Simulation summary

Compound  Symmetry  Case  experiment  Theory  Remark  Result
chalcopyrite silver aluminum sulfide  I-42d, No. 122  -1% uniaxial strain along [001]  unstrained AgAlS2 (chalcopyrite, I-42d): a = 5.707, c = 10.28 Å (298 K), density 3.94 g/cm³  DFT-r2SCAN  -  a-axis lattice constant 5.753 Å; cell parameter along the c axis 10.24 Å; theoretical density 3.899 g/cm³; average nearest-neighbor distance 2.335 Å; minimum distance from S to its nearest neighbors 2.257 Å; longest center-to-vertex distance in the S coordination polyhedron 2.567 Å
Na2CaO2  P-3m1  -  -  DFT-r2SCAN  -  a-axis lattice constant 3.612 Å; cell parameter along the c axis 6.025 Å; theoretical density 2.879 g/cm³; average nearest-neighbor distance 2.301 Å
AlB4Mg  P6/mmm, No. 191  -  a = 3.044, c = 6.712 Å (16 K, synchrotron X-ray powder diffraction)  DFT-r2SCAN  -  a-axis lattice constant 3.030 Å; cell parameter along the c axis 6.716 Å; theoretical density 2.939 g/cm³; average nearest-neighbor distance 1.975 Å
Ba2IrZnO6  Fm-3m  at 12 GPa  -  DFT-HSE06  not the ground state  a-axis lattice constant 7.893 Å; theoretical density 8.488 g/cm³; average nearest-neighbor distance 2.092 Å; minimum distance from Ir to its nearest neighbors 1.899 Å; longest center-to-vertex distance in the Ir coordination polyhedron 1.899 Å; change in cell volume -7.038 %
NTiV  P4/nmm, No. 129  -  -  DFT-r2SCAN  -  a-axis lattice constant 3.038 Å; cell parameter along the c axis 7.137 Å; theoretical density 5.688 g/cm³; average nearest-neighbor distance 1.987 Å
ordered Hf1.5Ti0.5Pd  P4mm, No. 99  -  -  DFT-r2SCAN  -  a-axis lattice constant 3.230 Å; cell parameter along the c axis 10.61 Å; theoretical density 11.95 g/cm³; average nearest-neighbor distance 2.830 Å; Ti–neighbour distance averaged over the 14 closest atoms 3.033 Å
Ba4S2SeTe  Pmmm, No. 47  +1.5% uniaxial strain along [001]  -  DFT-r2SCAN  -  a-axis lattice constant 4.663 Å; length of lattice vector b 6.666 Å; cell parameter along the c axis 9.560 Å; theoretical density 4.582 g/cm³; average nearest-neighbor distance 3.295 Å; minimum distance from S to its nearest neighbors 3.310 Å
Co3N (tricobalt nitride)  P6322, No. 182  -0.75% uniaxial strain along [0001]  unstrained Co3N (hexagonal close-packed): density 7.92 g/cm³  DFT-r2SCAN  -  a-axis lattice constant 4.547 Å; cell parameter along the c axis 4.244 Å; theoretical density 8.341 g/cm³; average nearest-neighbor distance 1.868 Å; minimum distance from Co to its nearest neighbors 1.868 Å; longest center-to-vertex distance in the Co coordination polyhedron 1.868 Å
MoSe3TeZr  P3m1, No. 156  -  -  r2SCAN+rVV10  -  a-axis lattice constant 3.563 Å; cell parameter along the c axis 13.21 Å; theoretical density 6.306 g/cm³; average nearest-neighbor distance 2.652 Å; minimum distance from Zr to its nearest neighbors 2.672 Å; longest center-to-vertex distance in the Zr coordination polyhedron 2.679 Å
Mg3RuSc4  P4/mmm, No. 123  -  -  DFT-r2SCAN  -  a-axis lattice constant 3.254 Å; cell parameter along the c axis 16.45 Å; theoretical density 3.373 g/cm³; average nearest-neighbor distance 3.020 Å
L12 Ir3Ti  Pm-3m, No. 221  at 10 GPa  Ir3Ti (Pm-3m) at ambient pressure: a = 3.858 Å (diffraction)  DFT-r2SCAN  -  a-axis lattice constant 3.814 Å; theoretical density 18.70 g/cm³; average nearest-neighbor distance 2.697 Å; minimum distance from Ti to its nearest neighbors 2.697 Å; longest center-to-vertex distance in the Ti coordination polyhedron 2.697 Å; change in cell volume -2.882 %
As2Ga5P2Sb  R3m, No. 160  -0.5% biaxial strain in the (10-10) plane  -  DFT-r2SCAN  -  a-axis lattice constant 4.015 Å; cell parameter along the c axis 48.99 Å; theoretical density 4.989 g/cm³; average nearest-neighbor distance 2.412 Å; minimum distance from Ga to its nearest neighbors 2.342 Å; longest center-to-vertex distance in the Ga coordination polyhedron 2.631 Å